[r2SCAN meta-GGA] Hf2ZrCN (space group R3m), (11-20) surface, 8.1 Å film: work function Φ = 3.43 eV
[DFT (PBEsol)] rhombohedral Cd6S7Zn (space group R3), neutral S vacancy (V_S) (site 1 of 3), 28 atoms per supercell: mean radial shift ⟨Δr⟩ of the defect's first neighbours (negative if inward) = -0.246 Å, maximum host-atom displacement = 0.583 Å
[DFT (PBEsol)] thortveitite (Sc2Si2O7) (space group C2/m), (110) surface, 10.2 Å film: mean nearest-neighbour (NN) spacing = 1.718 Å, slab thickness between the outermost nuclei = 9.272 Å, minimum interatomic distance = 1.626 Å
[DFT (PBE)] Li2TiWO6 (space group R3), neutral Li-on-Ti antisite, 40-atom cell: net spin magnetisation per cell = 3 μ_B, highest spin moment of any atom = 0.609 μ_B
[PBE+D3(BJ)] monoclinic SSe5Sn2Ti (space group Cm), atomically thin sheet, 2 layers thick (remark: doubtful): work function Φ = 5.60 eV
[PW91] orthorhombic Al2Ga3InP6 (space group Pmm2), Zn at the Al position (Zn_Al), 1 in every 4 substituted (remark: doubtful: it includes the strain energy of another functional's geometry): energy of substitution = 1.68 eV
[DFT (PBEsol)] tetragonal CrCuFeNi (space group P4mm): density of electronic states g(E) within roughly 0.2 eV on either side of the Fermi level = 1.014 states/eV per atom, ⟨v_F⟩ = 2.579 10⁵ m/s, spin polarization P close to the Fermi level = -21.12 %, highest spin moment of any atom = 2.333 μ_B
[DFT-LDA] rhombohedral chromium(III) chloride, atomically thin sheet, 1 ML: calculated band-gap energy = 1.56 eV [observed: CrCl3 (2D monolayer of edge-sharing CrCl6 octahedra, R-3): band gap = 2.68 eV (monolayer, film, 4.3 K, scanning tunnelling spectroscopy)]
[r2SCAN meta-GGA] orthorhombic NbP3TaW (space group Amm2): density of electronic states g(E) within roughly 0.4 eV on either side of the Fermi level = 0.324 states/eV per atom
[DFT (PBE)] cubic GaLi2Rh (space group F-43m), Au at the Rh position (Au_Rh), 1 in every 8 substituted (remark: doubtful: it includes the strain energy of another functional's geometry): energy of substitution = -0.09 eV
[DFT (PBE)] orthorhombic IrO4Ti (space group Cmmm), neutral O vacancy (V_O) (next to 2 Ir and 1 Ti), 24-atom simulation cell, with respect to the elemental phases: E_form = 3.45 eV
[DFT (PBEsol)] monoclinic Pt3S2Se4 (space group C2/m), (010) facet, 11.1-Å-thick slab: work function Φ = 5.23 eV
[r2SCAN meta-GGA] molybdenum disulfide, Cl at the S position (Cl_S) in a sheet, 1 in every 24 substituted: energy of substitution = 1.16 eV
[r2SCAN+rVV10] monoclinic Ge4SSe2Te (space group Pm), neutral Te vacancy (V_Te), 32-atom simulation cell, with respect to the elemental phases (remark: doubtful: it includes the strain energy of another functional's geometry): E_form = 1.88 eV
[HSE06@PBE] cubic strontium fluoride, (111) facet, 6.8-Å-thick slab: calculated band-gap energy = 8.25 eV
[r2SCAN meta-GGA] hexagonal ordered Hg0.5Zn0.5S (space group P63mc), (10-10) facet, 3.4-Å-thick slab: γ_surf = 0.25 J/m²
[BLYP] anti-CdCl2-type cesium oxide, (11-20) facet, 6.2-Å-thick slab: VBM depth below vacuum = 1.23 eV
[HSE06@PBE] antifluorite potassium sulfide, (111) facet, 12.5-Å-thick slab: calculated band-gap energy = 3.08 eV
[PBE+D3(BJ)] hexagonal ordered InSe0.5S0.5 (space group P63mc), atomically thin sheet, 3 layers thick (remark: doubtful): electron affinity = 5.02 eV
[PET-OMat-S (machine-learned potential)] trigonal Cu2GaO4Sc (space group P-3m1), Ti at the Ga position (Ti_Ga), 1 in every 4 substituted: energy of substitution = -2.39 eV
[LDA (VWN)] rhombohedral SSbScTe2 (space group R3m): DOS at the Fermi level = 0.009 states/eV per atom
[DFT (PBEsol)] monoclinic SeTe (space group C2), (100) facet, 22.3-Å-thick slab: γ_surf = 0.51 J/m²
[PBEsol+D3(BJ)] 3R-CuLaO2, Zn at the Cu position (Zn_Cu), 25% Zn doping: calculated maximum gap around the Fermi energy = 1.865 eV, calculated energy gap between occupied and unoccupied states = 0.000 eV
[AM05] monoclinic GeLi2Se3 (space group Cc) (remark: doubtful: it includes the strain energy of another functional's geometry): E_f = -0.76 eV/atom
[r2SCAN meta-GGA] η2-AlCu (space group C2/m): cell parameter a = 11.98 Å, lattice constant b = 4.062 Å, cell parameter along the c axis = 6.853 Å, β (conventional cell) = 124.9 °
[WC] tetragonal AgTa (space group P4/nmm), (001) facet, 6.0-Å-thick slab: work function Φ = 4.77 eV
[PBE+D4] orthorhombic Al2As3Ga (space group Imm2), (010) facet, 6.0-Å-thick slab: γ_surf = 1.04 J/m²
[RPBE] m-hafnium oxide, (010) facet, 7.8-Å-thick slab (remark: doubtful: it includes the strain energy of another functional's geometry): γ_surf = 2.23 J/m²
[MACE-MPA-0 (machine-learned potential)] monoclinic LiMg2Sn (space group Cm), (010) facet, 5.0-Å-thick slab: γ_surf = 0.56 J/m²
[HSE03] orthorhombic titanium dioxide (space group Pnma), (010) facet, 3.8-Å-thick slab: calculated lowest direct band-gap energy E_dir = 4.867 eV [observed: bulk TiO2 (anatase, I41/amd): smallest direct gap = 3.5 eV]
[rev-vdW-DF2] PbSnO2 (space group P4mm), sheet, 2 layers (remark: doubtful): electron affinity = 4.52 eV
[DFT (PBEsol)] SnGeSi2O8 (space group Immm), Al substituting for Si, 16.7% Al: cell parameter a = 5.781 Å, lattice constant b = 6.191 Å, cell parameter along the c axis = 6.318 Å, average distance from the impurity site to the 6 nearest atoms = 1.908 Å, lattice volume change on a per-atom basis = 1.241 %